crystal & symmetry & case & theory & remark & result & experiment \\
\hline
Hf2PtGe & P2_1/m & - & HSE & - & ΔHf -0.99 eV/atom & - \\
PbSnBi2 & Fm-3m & - & MACE-MPA-0 (machine-learned potential) & - & atomic volume 30.5 Å^3/atom & - \\
PtPd3P & C2/m & - & r²SCAN & - & ΔHf -0.41 eV/atom & - \\
Ta2NiPt & Pmm2 & at 2 GPa & GGA-PBEsol & - & atomic volume 14.9 Å^3/atom & - \\
Mn2Rh3Sb & P-3m1 & - & AM05 & - & DOS near EF (about ±0.2 eV) 0.602 states/eV per atom; spin polarization around the Fermi energy -6.34 %; maximum local spin moment 3.699 Bohr magnetons & - \\
Ba2SrIn2As4 & C2/m & +0.8% biaxial strain in the (001) plane & GGA-PBEsol & doubtful: the gap is so narrow that the bands may be crossed or inverted & calculated direct gap Eg,dir 0.255 eV & - \\
Sc4PtAuAg6 & I4mm & - & PET-OMat-S (machine-learned potential) & - & G_Hill 37.12 GPa; Young's modulus (Voigt–Reuss–Hill average) 98.54 GPa; C11 173.6 GPa; C12 35.88 GPa; C13 69.52 GPa; C33 160.5 GPa & - \\
C14H16Cl2N2O6 & P-1 & at 1 GPa & r2SCAN+D3(BJ) & - & atomic volume 8.8 Å^3/atom & C14H16Cl2N2O6 (P-1) at ambient pressure: volume 9.91 Å³/atom (180 K, diffraction) \\
Sn4SiCGe4 & P1 & +0.5% biaxial strain in the (001) plane & r²SCAN & - & atomic volume 24.1 Å^3/atom & - \\
SrMg2Ta2O8 & R3m & - & GGA-PBEsol & doubtful & reciprocal of the direction-averaged inverse hole effective mass 2.168 m₀ & - \\
YHg2Ga2 & I4/mmm & - & r²SCAN & - & atomic volume 21.8 Å^3/atom & - \\
Ca4Pt4AlCd & Pmmm & - & GGA-PBEsol & doubtful & DOS near EF (about ±0.2 eV) 0.356 states/eV per atom & - \\
ZrV2C & Cmcm & - & GGA-PBEsol & - & DOS near EF (about ±0.2 eV) 0.742 states/eV per atom & - \\
ordered Hf0.25Zr0.75N & C2/m & - & r²SCAN & - & shortest N nearest-neighbour distance 2.234 Å; maximum distance from N to its first-shell neighbors 2.322 Å & - \\
AuPd4NiSn2 & Amm2 & - & SevenNet-0 (machine-learned potential) & - & atomic volume 16.5 Å^3/atom & - \\
CdYPd5AsP & P4mm & - & MACE-MPA-0 (machine-learned potential) & - & lowest optical phonon frequency at Γ (imaginary shown as negative) 59.01 cm⁻¹ & - \\
Co4Hf2Si3Ge & Amm2 & - & PET-OMat-S (machine-learned potential) & without LO-TO splitting & highest Γ-point phonon frequency 493 cm⁻¹ & - \\
La2Ni4Al3Si & P-4m2 & on the lattice of La2Pd4Al3Si & HSE & doubtful & DOS near EF (about ±0.2 eV) 0.522 states/eV per atom & - \\
Pd2Cu13 & P-1 & - & r²SCAN & - & a 5.720 Å; unit-cell parameter b 5.769 Å; unit-cell edge length c 6.292 Å; ρ_calc 9.622 g/cc; mean nearest-neighbour (NN) spacing 2.514 Å & - \\
Ca2Co2Cu & Immm & spins up-up-down & HSE & doubtful: the run may have ended in a false, metastable or unconverged electronic or spin state & net spin moment 0.20 μ_B/atom & - \\
Pu2Pt2In & P4/mbm & - & DFT-LDA & not the ground state & net spin moment 2.00 μ_B/atom & - \\
NaAgF3 & Pm-3m & - & SevenNet-0 (machine-learned potential) & - & bulk modulus B 54 GPa & - \\
V2CAs2 & R-3m & -0.75% biaxial strain in the (0001) plane & r2SCAN+D3(BJ) & - & out-of-plane strain normal to (0001) 0.531 % & - \\
La2Zr2O7 & Fd-3m & -1.2% biaxial strain in the (111) plane & HSE & - & calculated direct gap Eg,dir 5.631 eV; elastic strain energy 4.340 meV atom⁻¹; direction-averaged in-plane stress σip (positive for tension) -4.147 GPa & - \\
BaCu2Sn2 & P4/nmm & - & r2SCAN+D3(BJ) & doubtful & DOS near EF (about ±0.2 eV) 0.529 states/eV per atom & - \\
Ti12FeCo3 & C2/m & -1% biaxial strain in the (001) plane & EAM (force field) & - & atomic volume 15.8 Å^3/atom & - \\
Ba4SiF4 & C2/m & - & PET-MAD-S 1.6 (machine-learned potential) & - & atomic volume 29.4 Å^3/atom & - \\
tetragonal CsSnBr3 & - & +3% biaxial strain in the (001) plane & M06-2X & - & calculated band-gap energy 3.34 eV & - \\
Ba3CaSn2O8 & P-3m1 & - & GGA-PBEsol & - & atomic volume 17.5 Å^3/atom & - \\
FeCoB2 & Amm2 & - & GGA-PBEsol & - & DOS near EF (about ±0.2 eV) 0.683 states/eV per atom; mean carrier speed at the Fermi energy 1.980 10⁵ m/s; spin polarization around the Fermi energy -30.07 %; maximum local spin moment 0.854 Bohr magnetons & - \\
VZrPtSe6 & P3m1 & - & DFT-LDA & doubtful: it includes the strain energy of another functional's geometry & ΔHf -0.76 eV/atom & - \\
Sr4CuAg3Zn2 & Cm & +1% biaxial strain in the (001) plane & SG4 & - & calculated band-gap energy 0.00 eV & - \\